low cristobalite (O2Si) by PBE (remark: without LO-TO splitting) → ω_max(Γ) 1173 cm⁻¹ [expt.: highest zone-centre phonon 1196 cm⁻¹ (powder, infrared spectroscopy)]
Co3Ru (space group R-3m), -2% equibiaxial strain in (0001) by SevenNet-l3i5 (machine-learned potential) → strain energy 13.97 meV per atom, average in-plane stress (tensile positive) -9.953 GPa
AlGaO4Zn (space group Imma), +4.5% equibiaxial strain in (100) by r2SCAN → calculated minimum direct band gap 3.137 eV
Bi2GeSe2Te2, nanosheet by rVV10 (remark: doubtful) → electron affinity χ 5.8 eV
SiGe (space group Cc), -3% biaxial strain in the (010) plane by CHGNet 0.3.0 (machine-learned potential) → strain energy 7.926 meV per atom, average in-plane stress (tensile positive) -2.090 GPa
NbSSe3W (space group P3m1), -1% equibiaxial strain in (0001) by PBE → N(E) within ~0.2 eV of EF 0.482 states/eV per atom
GeSb2Te4, sheet by HSE06 (remark: doubtful) → electron affinity χ 4.2 eV
WO3 (space group Pbca), +2% uniaxial strain along [001], other dimensions held by PBE → average distance from each atom to its closest neighbor 1.824 Å, min. O–1NN distance 1.792 Å, largest O–ligand distance in the first coordination shell 1.920 Å
Ge3Si (space group C2/m), -3% biaxial strain in the (001) plane by PET-MAD-S 1.6 (machine-learned potential) → volume 21 Å³/atom
cubic double perovskite MnO6Sr2W (space group Fm-3m) by LDA → N(E) within ~0.2 eV of EF 0.269 states/eV per atom, spin polarization ratio near the Fermi energy -98.99 %, maximum site-projected spin moment 1.230 Bohr magnetons [expt.: MnO6Sr2W (P21/c): ordered moment 4.54 μB (for Mn, 2.4 K, neutron powder diffraction)]
Mg3O9SnZr2 (space group Cmmm), under 12 GPa by r2SCAN (remark: doubtful) → hole effective mass (harmonic mean over directions) 1.431 mₑ
GaO4TlZn (space group R3m), +0.75% equibiaxial strain in (10-10) by PBEsol → strain energy 0.757 meV per atom, average in-plane stress (tensile positive) 1.485 GPa
zinc-blende BP (space group F-43m), +3% biaxial strain in the (001) plane, other dimensions held by MACE-MPA-0 (machine-learned potential) → strain energy 20.89 meV per atom, average in-plane stress (tensile positive) 9.183 GPa
Pt3Se2Te4 (space group C2/m), C2/m chemical order, 50% hetero-pairs by MACE-MPA-0 (machine-learned potential) (remark: doubtful: it includes the strain energy of another functional's geometry) → total-energy difference E − E(ordered Cm) -1.626 meV per atom
S3SeTiW (space group P3m1) by LDA (remark: doubtful) → N(E) within ~0.2 eV of EF 0.282 states/eV per atom
trirutile O6Ta2Zn by PET-OMat-S (machine-learned potential) → bulk modulus 182 GPa
CoPd (space group R-3m), -1.5% [0001] uniaxial strain, lateral dimensions fixed by PBEsol → N(E) within ~0.2 eV of EF 1.067 states/eV per atom, mean carrier speed at the Fermi energy 3.588 10⁵ m/s, spin polarization ratio near the Fermi energy -73.85 %, maximum site-projected spin moment 1.896 Bohr magnetons, strain energy 3.821 meV per atom, axial stress under uniaxial loading (tensile positive) -6.259 GPa [expt.: unstrained CoPd (alloy, Fm-3m): ordered moment 2 μB (for Co, neutron diffuse scattering)]
ordered Ga0.4Al0.6P0.6As0.4 (space group R3m) by PET-OMat-S (machine-learned potential) → lowest zone-center optical phonon frequency (negative if imaginary) 49.24 cm⁻¹
ordered Ge0.5Si0.5C (space group P-4m2) by r²SCAN+rVV10 → calculated minimum direct band gap 2.130 eV
Mn2PtNi5 (space group Pmmm), -1% uniaxial strain along [100] by PBEsol → largest Pt–ligand distance in the first coordination shell 2.585 Å, average strain perpendicular to the loading direction 0.372 %
B2PN (space group P-4m2) by r2SCAN (remark: without LO-TO splitting) → ω_max(Γ) 920 cm⁻¹
AuFe3 (space group Pm-3m) by LDA → N(E) within ~0.2 eV of EF 0.968 states/eV per atom, spin polarization ratio near the Fermi energy -68.13 %, maximum site-projected spin moment 2.536 Bohr magnetons
CdPSe3, nanosheet, biaxially strained in plane by +2% by PBEsol (remark: without LO-TO splitting) → ω_max(Γ) 463 cm⁻¹
Co4Fe2InPb (space group R-3m) by LDA (remark: doubtful) → N(E) within ~0.2 eV of EF 0.339 states/eV per atom, spin polarization ratio near the Fermi energy 13.04 %